In experiments on C2N2S2Se (Pnma), a = 9.89, b = 13.036, c = 4.423 Å (diffraction structure refinement, on the paper's own axes). At the r2SCAN+D3(BJ) level, C2N2S2Se (space group Pnma) (at 0.5 GPa) shows a lattice parameter a of 9.571 Å, a cell parameter along the b axis of 12.77 Å, a length of lattice vector c of 4.249 Å, a density ρ of 2.497 g/cm^3, a mean nearest-neighbour (NN) spacing of 1.461 Å and a shortest N–X distance (X in the first shell) of 1.163 Å. According to r²SCAN, RhNiAgIn3 (space group Amm2) (-1% biaxial strain in the (001) plane) has a lattice parameter a of 3.164 Å, a cell parameter along the b axis of 4.565 Å, a length of lattice vector c of 14.06 Å, a density ρ of 10.04 g/cm^3, a mean nearest-neighbour (NN) spacing of 2.735 Å and a shortest Ni–X distance (X in the first shell) of 2.666 Å. At the GGA-PBEsol level, Hf2TiCrN4 (space group Pmm2) (+1.6% biaxial strain in the (100) plane) shows a lattice parameter a of 3.058 Å, a cell parameter along the b axis of 4.464 Å, a length of lattice vector c of 6.175 Å, a density ρ of 10.11 g/cm^3, a mean nearest-neighbour (NN) spacing of 2.129 Å and a shortest N–X distance (X in the first shell) of 2.061 Å. At the HSE level, ordered Sc0.2Al0.4Ga0.4N (space group I-4m2, tetragonal) shows a lattice parameter a of 3.191 Å, a length of lattice vector c of 22.67 Å, a density ρ of 4.437 g/cm^3, a mean nearest-neighbour (NN) spacing of 1.937 Å, a shortest Sc–X distance (X in the first shell) of 2.068 Å and a maximum first-shell Sc–neighbour separation r_max of 2.068 Å. Measurements on PdCu3 (Pm-3m) find a = 3.722 Å (L1_2). According to r²SCAN, Cu3Au-type PdCu3 has a lattice parameter a of 3.677 Å, a density ρ of 9.922 g/cm^3, a mean nearest-neighbour (NN) spacing of 2.600 Å, a shortest Pd–X distance (X in the first shell) of 2.600 Å and a maximum first-shell Pd–neighbour separation r_max of 2.600 Å. According to r²SCAN, YLuO3 (space group Pnma) (+1.5% biaxial strain in the (100) plane) has a lattice parameter a of 5.810 Å, a cell parameter along the b axis of 8.390 Å, a length of lattice vector c of 5.669 Å, a density ρ of 7.497 g/cm^3, a mean nearest-neighbour (NN) spacing of 2.208 Å and a shortest Lu–X distance (X in the first shell) of 2.186 Å. At the r²SCAN level, hafnium titanium selenide (HfTi2Se6) (space group C2/m, monoclinic) shows a lattice parameter a of 12.63 Å, a cell parameter along the b axis of 4.891 Å, a length of lattice vector c of 8.307 Å, a density ρ of 5.689 g/cm^3, a mean nearest-neighbour (NN) spacing of 2.538 Å and a conventional-cell β of 121.7 degrees. At the r²SCAN level, HfTi3Si4 (space group Pmmm) shows a lattice parameter a of 3.695 Å, a cell parameter along the b axis of 4.300 Å, a length of lattice vector c of 7.640 Å, a density ρ of 5.943 g/cm^3, a mean nearest-neighbour (NN) spacing of 2.639 Å and a shortest Si–X distance (X in the first shell) of 2.612 Å.